Calculated properties

PET-MAD-S 1.6 (machine-learned potential) gives tetragonal NbVC (P4/nmm) (remark: without LO-TO splitting) an ω_max(Γ) of 670 cm^-1.
PBEsol gives tetragonal La6InAgZn4 (I4/mmm) (+2.4% uniaxial strain along [001]) an atomic volume of 26.2 Å^3/atom.
r2SCAN predicts that tetragonal Cs2SrF4 (I4/mmm) (-0.5% biaxial strain in the (001) plane) has a lowest zone-center optical phonon frequency (negative if imaginary) of 39.14 cm^-1, an average high-frequency dielectric constant of 2.166, a n_∞ (orientational average) of 1.472 and an optical birefringence (extraordinary minus ordinary) of 0.013.
LDA predicts that cubic WCr2 (Fd-3m) has a lowest zone-center optical phonon frequency (negative if imaginary) of 96.72 cm^-1.
PET-MAD-S 1.6 (machine-learned potential) predicts that rhombohedral InAl3PSb3 (R3m) (remark: without LO-TO splitting) has an ω_max(Γ) of 413 cm^-1.
r2SCAN+SOC predicts that monoclinic CdSnSiO5 (C2/c) (-0.8% uniaxial strain along [001]) has an atomic volume of 12.1 Å^3/atom.
r2SCAN+D3(BJ)-ATM gives trigonal Be2CdZnS4 (P3m1) an atomic volume of 18.0 Å^3/atom.
PBEsol predicts that orthorhombic Ge4Se2STe (Cmmm) has a formation energy from the elements of -0.20 eV/atom.
r2SCAN gives rhombohedral LuAgSeTe (R-3m) a calculated band-gap energy of 1.63 eV.
MGGAC gives monoclinic K3RbAu2Sb2 (Pm) a m_h* (harmonic average over directions) of 1.519 m_e.
optB88-vdW gives monoclinic magnesium tetraphosphide (P2_1/c) (at 7.5 GPa) a calculated band-gap energy of 0.33 eV.
PBEsol gives hexagonal TiBC (P6_3/mmc) a product of resistivity and electron mean free path in the ab plane of 6.313 10⁻¹⁶ Ω m², a bulk resistivity × MFP, c direction of 4.944 10⁻¹⁶ Ω m², a ν_VRH of 0.225, a longitudinal sound velocity v_l (polycrystalline) of 10.37 km s⁻¹, a transverse elastic wave velocity in the polycrystal of 6.173 km s⁻¹ and a Debye temperature derived from elastic moduli of 1021 K.
r2SCAN gives Zr2InAl (P4/mmm) (-0.5% biaxial strain in the (100) plane) a calculated band-gap energy of 0.00 eV.
r2SCAN gives LaCu2InO4 (P-3m1) (-3% biaxial strain in the (0001) plane) a lowest zone-center optical phonon frequency (negative if imaginary) of 31.30 cm^-1.
HSE06 gives orthorhombic Nb2Ta2CN2 (Imm2) a density of states within about 0.2 eV of the Fermi energy of 0.353 states/eV per atom.
In the lab, SnO2 (P42/mnm) shows a volume of 11.91 Å³/atom (diffraction). SCAN gives fluorite-type SnO2 (Fm-3m) an atomic volume of 10.8 Å^3/atom.